Benchmark for Th2Zn17-type Gd2Fe17

Formation energy: calculated: DFT (r2SCAN) 0.002 eV/atom; DFT (PBE) -0.001 eV/atom | expt.: -43.7 kJ/mol, or -0.02384 eV/atom (formation enthalpy, 298 K, solution calorimetry in molten Al); -43.6 kJ/mol, or -0.0238 eV per atom (formation enthalpy, at 298 K, by solution calorimetry)
Net moment: calculated: DFT (r2SCAN) 1.52 μB/atom; DFT (PBE) 1.278 μB/atom | expt.: 1.21 μB (saturation moment per atom, Th2Zn17 type, 4.2 K)
Density: calculated: DFT (r2SCAN) 7.98 g/cm³; DFT (PBE) 8.17 g/cm³ | expt.: 8.024 g/cm³ (Th2Zn17 type, X-ray density); 8.023 g/cm³ (Th2Zn17 type, X-ray density)
Volume: calculated: DFT (PBE) 13.53 Å³/atom; DFT (r2SCAN) 13.84 Å³/atom | expt.: 13.77 Å³/atom (diffraction)